DFT results

## chalcopyrite FeAgSe2
r2SCAN0 results
computed E_gap: 2.83 eV
measured: band gap 0.23 eV (chalcopyrite)

## LiCsSO4 (Pnma)
BEEF-vdW results
cell length a: 8.986 Å
cell parameter along the b axis: 5.555 Å
length of lattice vector c: 9.728 Å
measured: a = 8.809, b = 5.449, c = 9.444 Å (diffraction, on the paper's own axes)

## hcp Ru (P63/mmc)
DFT-HSE06 results
θ_Debye: 599 K
measured: Debye temperature 580 K (A3)

## Bi2MnTe4 (R-3m)
DFT-r2SCAN results
bulk modulus: 23 GPa

## Bi2Mo3O12 (P21/c), on the r2SCAN structure
GLLB-SC results
computed E_gap: 4.03 eV
measured: band gap 2.88 eV

## NdVO4 (I41/amd), on the r2SCAN structure
DFT-HSE06 results
remark: 4f levels left out
computed E_gap: 4.48 eV
measured: optical gap 3.72 eV (zircon, single crystal, 298 K, UV-vis absorption)

## cubic Mo4GaS8
optB88-vdW results
net magnetic moment μ: 0.08 Bohr magnetons per atom

## La5Si3 (I4/mcm)
r2SCANh results
La spin moment: 0.25 μ_B

## rock-salt NaF (Fm-3m)
r2SCAN+rVV10 results
highest zone-centre mode frequency (LO/TO splitting included): 428 cm-1
longitudinal-optical (LO) phonon frequency at the Brillouin zone center: 428 cm-1
measured: zone-centre LO phonon 422 cm⁻¹ (single crystal)

## rock-salt KBr
optB86b-vdW results
TO phonon frequency at Γ: 120 cm-1
measured: zone-centre TO phonon 113 cm⁻¹ (infrared reflectivity oscillator fit)

## Pb3Bi2S6 (Cmcm)
optB88-vdW results
cell length a: 4.121 Å
cell parameter along the b axis: 13.570 Å
length of lattice vector c: 20.831 Å
measured: a = 4.09, b = 13.58, c = 20.51 Å (diffraction, on the paper's own axes)

## TiS3 (P21/m)
vdW-DF2 results
remark: without LO-TO splitting
highest Γ-point phonon frequency: 513 cm-1
measured: highest zone-centre phonon 559 cm⁻¹ (Ag diatomic S-S stretch, Raman)

## WCl6 (R-3)
revTPSS results
remark: it relaxed far from the starting structure
computed lowest direct bandgap: 2.12 eV

## SnCs2I6 (Fm-3m)
DFT-PBE results
computed lowest direct bandgap: 0.26 eV

## GaCl3 (C2/m)
r2SCAN+rVV10 results
cell length a: 11.947 Å
cell parameter along the b axis: 6.742 Å
length of lattice vector c: 6.959 Å
interaxial angle β: 125.78 deg

## BiTlTe2 (R-3m)
r2SCANh results
atomic volume: 35.6 Å³ per atom